When a Sn substitutional on Si (Sn_Si) (site 1 of 7) in 21R-silicon carbide (3.57% Sn doping) is calculated with DFT (PBEsol), the calculated largest energy gap near the Fermi level is 1.605 eV and the calculated energy of the lowest unoccupied state relative to the highest occupied state is 1.605 eV. When undoped SiC (21-layer polytype, R3m) is measured, the band gap is 2.85 eV (optical).
We ran HISS on LaY4In5 [P4/mmm, No. 123] and found that its average DOS within approximately ±0.4 eV of the Fermi level is 0.432 states/eV per atom.
When a freestanding sheet of LiO2Cl [P4_2/ncm, No. 138] (3-layer-thick film) is calculated with HSE06+D3, the E_vac − E_CBM is 1.19 eV.
We ran HISS on the (010) surface of Hf4O [Fdd2] (13.9 Å film) and found that its workfunction is 3.41 eV.
We ran hybrid DFT (HSE06) on Nb2CuZn3(10-10) [P6_3/mmc, No. 194] (t_film = 8.7 Å) and found that its average DOS within approximately ±0.2 eV of the Fermi level is 0.383 states/eV per atom.
When alpha-BaCu2Se2(010) (t_film = 8.3 Å) is calculated with HISS (remark: doubtful: it includes the strain energy of another functional's geometry), the surface energy γ is 0.54 J m-2.
When an Al substitutional on Zn (Al_Zn) in La2Zn2AsSbO2 [P4mm, No. 99] (on 1 of 8 sublattice sites) is calculated with DFT (PBEsol) (remark: doubtful), the substitution energy is 0.34 eV.
We ran TASK on 9R lithium(0001) (t_film = 22.3 Å) and found that its average DOS within approximately ±0.2 eV of the Fermi level is 0.440 states/eV per atom.
When the (100) surface of Ga2AsSb [Pmn21] (8.3 Å film) is calculated with DFT (r2SCAN), the E_vac − E_CBM is 3.89 eV.
We ran DFT (r2SCAN) on TiSnS2Se2(110) [Imm2, No. 44] (t_film = 5.1 Å) and found that its average DOS within approximately ±0.2 eV of the Fermi level is 0.250 states/eV per atom.
We ran DFT (r2SCAN) on a Bi substitutional on Se (Bi_Se) (site 6 of 7) in W3MoSSe7 [Pm, No. 6] (on 1 of 14 sublattice sites) (remark: doubtful: the moment doesn't fit the electron count, so bands are partly filled on this k-mesh) and found that its total spin magnetic moment of the cell is 0.880 μ_B and its largest on-site spin moment is 0.137 μ_B.
We ran MACE-MPA-0 (machine-learned potential) on Sr4Zn2Sb3P [Cm, No. 8] and found that its average volume per atom is 30.7 Å³/atom.